Benchmark for β-BeO

Density. Measurements give 2.69 g/cm³ (beta, tetragonal). Calculations give 2.92 g/cm³ with r²SCAN+rVV10, 2.85 g/cm³ with DFT (PBE), 2.935 g/cm³ with HSE06 hybrid DFT, 2.92 g/cm³ with r2SCAN meta-GGA, 2.901 g/cm³ with DFT (PBEsol) and 2.97 g/cm³ with r²SCAN0.

Lattice constant c. In the lab it is 2.74 Å (tetragonal, rutile-like, high-temperature phase, above 2050-2150 C) and 2.47 Å (diffraction). Calculations give 2.701 Å with DFT (PBE), 2.678 Å with HSE06 hybrid DFT, 2.686 Å with r2SCAN meta-GGA and 2.69 Å with DFT (PBEsol).

Lattice constant a. Measurements give 4.75 Å (β, high-temperature phase, prepared at 2100 C, X-ray diffraction). Calculations give 4.642 Å with DFT (PBE), 4.614 Å with DFT (PBEsol), 4.612 Å with r2SCAN meta-GGA and 4.597 Å with HSE06 hybrid DFT.

Volume. Measurements give 6.97 Å³/atom (diffraction). Calculations give 7.276 Å³/atom with DFT (PBE), 7.091 Å³/atom with PBEsol+D3, 7.041 Å³/atom with DFT-LDA, 7.074 Å³/atom with HSE06 hybrid DFT, 7.277 Å³/atom with WC, 7.228 Å³/atom with MACE-MPA-0 (machine-learned potential), 7.124 Å³/atom with mBEEF, 7.14 Å³/atom with r2SCAN meta-GGA, 7.149 Å³/atom with DFT (PBEsol), 7.361 Å³/atom with BEEF-vdW, 7.062 Å³/atom with MACE-MPA-0+D3(BJ) (machine-learned potential), 7.1 Å³/atom with r²SCAN+rVV10, 7.027 Å³/atom with PET-OMAD-S+D3(BJ) (machine-learned potential) and 7.014 Å³/atom with PET-MAD-S 1.6+D3(BJ) (machine-learned potential).